DFT results

Calculations on TiMoN2 (P3m1, #156) with WC yield an electronic DOS in a window of about ±0.2 eV centered on the Fermi energy of 0.559 states/eV per atom and a largest local spin magnetic moment μ_spin of 0.001 Bohr magnetons.

Calculations on Pb2CuCdO4 (P4/mmm, #123) with DFT (PBE) (remark: doubtful) yield a d_min(Cd–first shell) of 1.987 Å and a longest Cd bond length in the first coordination shell of 1.987 Å.

With DFT (PBEsol), we obtain for NbSSe (P-6m2) (P-6m2 order with 5% unlike pairs) a computed bandgap of 0.00 eV.

With SevenNet-0+D3(BJ) (machine-learned potential), we obtain for AsSbSe2Te (R3m, #160) (remark: without LO-TO splitting) a highest optical phonon frequency at Γ of 192 cm⁻¹.

Measurements on HgV2P4O14 (P-1) find a volume of 12.29 Å³/atom (diffraction). With DFT (PBE), we obtain for HgV2P4O14 (P-1, #2) (remark: doubtful) a V/N of 12.9 Å³/atom.

With DFT (PBE), we obtain for TaCrCN (P3m1, #156) (lattice parameters set to TaMoCN values) an electronic DOS in a window of about ±0.2 eV centered on the Fermi energy of 0.506 states/eV per atom and a mean carrier speed at the Fermi energy of 2.273 10⁵ m/s.

Calculations on ordered GaP0.6As0.4 (I-4m2, #119) with LAK yield a V/N of 22.1 Å³/atom.

Calculations on a sheet of Sb2Ge3O9 (+1.5% uniaxial strain in its plane, at right angles to a shortest lattice vector, other dimensions held) with r2SCAN meta-GGA yield an avg. NN distance r_NN of 1.775 Å, a vertical distance between the top and bottom atoms of 4.795 Å, a d_min(O–first shell) of 1.744 Å and a longest O bond length in the first coordination shell of 1.947 Å.

Calculations on tungsten mononitride (P6_3/mmc, #194) with DFT-LDA yield an elastic constant C13 of 326.3 GPa, an elastic constant C33 of 547.7 GPa, an elastic constant C44 of 96.11 GPa, a Poisson's ratio (Voigt–Reuss–Hill average) of 0.359, a v_L (polycrystal) of 5.919 km s⁻¹ and a transverse sound velocity v_t of the polycrystalline aggregate of 2.779 km s⁻¹.

With r2SCAN meta-GGA, we obtain for LiBiTe2 (R-3m, #166) a B_0 of 32 GPa.

Calculations on CoPd2Fe (P2/m, #10) with EAM (force field) yield a V/N of 13.2 Å³/atom.

Calculations on CoAg (P-6m2, #187) (ε_[11-20] = -3%, uniaxial) with EAM (force field) yield a strain energy of 6.421 meV per atom and a uniaxial normal stress (compression negative) of -4.993 GPa.

Calculations on BaSrRu2O6 (Imm2) (+2.4% biaxial strain in the (001) plane) with MACE-MPA-0 (machine-learned potential) yield a strain energy of 10.50 meV per atom and an average of the two in-plane principal stresses (tension taken as positive) of 5.253 GPa.

With DFT (PBEsol), we obtain for cubic Rb2AgSbCl6 a V/N of 29.0 Å³/atom.

Calculations on ScNbTe2 (P-3m1, #164) with PET-OMAD-S (machine-learned potential) yield a ΔH_f of -0.67 eV/atom.

Calculations on TaMoTe4 (P-6m2, #187) with DFT-LDA (remark: doubtful: it includes the strain energy of another functional's geometry) yield a ΔH_f of -0.30 eV/atom.